DFT results

## AuSbS2 (P4mm, #99), +1.2% uniaxial strain parallel to [110]
LDA results
computed E_gap: 0.00 eV

## B3 AlSb, +1.5% uniaxial strain parallel to [001]
B3LYP results
computed E_gap: 2.43 eV
experimental value: unstrained AlSb (sphalerite, F-43m): band gap 1.6 eV (298 K)

## Ti4Zr3N7 (C2/m, #12)
GGA-PBEsol results
computed E_gap: 0.00 eV

## GaLiCs2H4F2 (C2/m, #12), uniaxially strained by +2% along [001], zero transverse strain
HSE06@PBE results
computed E_gap: 3.51 eV

## PbGe9 (Imm2, #44), -1.5% uniaxial strain parallel to [100]
GGA-PBEsol results
computed E_gap: 0.00 eV

## YScGa4N6 (Cm), +1.2% biaxial strain in the (001) plane
PBE+SOC results
computed E_gap: 2.52 eV

## TiSi2C3 (P3m1, #156), -4.5% isotropic strain within the (0001) plane
PBE0 results
computed E_gap: 2.21 eV

## NiClI (R3m, #160)
B3LYP results
computed E_gap: 2.08 eV

## InBN2 (P-3m1)
LDA results
computed E_gap: 0.00 eV

## LiAg2Cl2Br (P3m1, #156), +3% isotropic strain within the (0001) plane
HSE results
computed E_gap: 3.24 eV

## ferroelectric orthorhombic ZrO2
HSE06@PBE results
computed E_gap: 5.89 eV
experimental value: ZrO2 (phase not stated): band gap 5.8 eV (gate oxide)

## AlIn5P6 (Cm, #8)
PBE0 results
computed E_gap: 2.36 eV

## GaBaLiP2 (I-4m2, #119)
PBE+D3 results
computed E_gap: 0.52 eV

## SnMgCu2S4 (P-3m1, #164)
GGA-PBE results
computed E_gap: 0.00 eV
experimental value: SnMgCu2S4 (I-42m): band gap 1.6 eV

## LiNbO3-type InFeO3 (R3c)
HSE results
remark: not the ground state
computed E_gap: 3.05 eV

## FeNaF3 (Cmcm, #63), collinear AFM, moments changing sign from one (001) plane to the next
PBE0 results
computed E_gap: 4.43 eV

## willemite-II Si3N4
revPBE+D3(BJ) results
computed E_gap: 4.12 eV
experimental value: Si3N4 (amorphous): band gap 5.0 eV (stoichiometric)

## wurtzite GaN (P63mc), -1% uniaxial strain along [0001]
r2SCAN+D3(BJ) results
computed E_gap: 2.57 eV
experimental value: unstrained GaN (wurtzite, P63mc): band gap 3.4 eV (at Γ)

## MgAg2GeS4 (C2, #5)
GGA-PBEsol results
computed E_gap: 1.15 eV

## Ga2BAs3 (Imm2, #44)
HSE06@PBE results
computed E_gap: 1.14 eV

## Sn2ScKO6 (Amm2, #38)
r2SCAN0 results
computed E_gap: 4.15 eV

## HgCd2F6 (Immm, #71), +2% isotropic strain within the (100) plane
HSE06@PBE results
computed E_gap: 3.97 eV

## tetragonal Mo2B (I4/mcm, #140), +1% isotropic strain within the (001) plane
GGA-PBEsol results
computed E_gap: 0.00 eV
experimental value: unstrained Mo2B (I4/mcm): band gap 0 eV (a metal, no gap)

## Ag4SrAsSb (R3m, #160), -2.4% uniaxial strain parallel to [0001]
PBE+D4 results
computed E_gap: 0.00 eV

## MoW2NbSe8 (Pmm2, #25)
rev-vdW-DF2 results
computed E_gap: 0.00 eV

## In6P4SbAs (Cm, #8)
GGA-PBEsol results
remark: doubtful: the gap is so narrow that the bands may be crossed or inverted
computed E_gap: 0.02 eV

## Cr2CoO4 (F-43m, #216), -1.5% isotropic strain within the (111) plane
r²SCAN results
computed E_gap: 1.43 eV
experimental value: unstrained Cr2CoO4 (Fd-3m): band gap 2.5 eV (single crystal, 10 K, optical conductivity onset from reflectivity)

## SnPN3 (Amm2, #38)
PBE+D3(BJ) results
computed E_gap: 1.42 eV

## In4Te2SeS (P3m1)
r2SCAN+D3(BJ) results
computed E_gap: 0.29 eV

## Cr2MnO4 (F-43m, #216), biaxially strained by +2% in the (001) plane, cell otherwise fixed
GGA-PBEsol results
computed E_gap: 0.73 eV
experimental value: unstrained Cr2MnO4 (Fd-3m): band gap 2.5 eV (single crystal, 10 K, optical conductivity onset from reflectivity)

## ordered Sn0.5Ge0.5O (P4/nmm, #129)
HSE06@PBE results
computed E_gap: 0.94 eV

## NbMoS2Se2 (P3m1), on the lattice of TiMoS2Se2
r2SCAN+rVV10 results
computed E_gap: 0.00 eV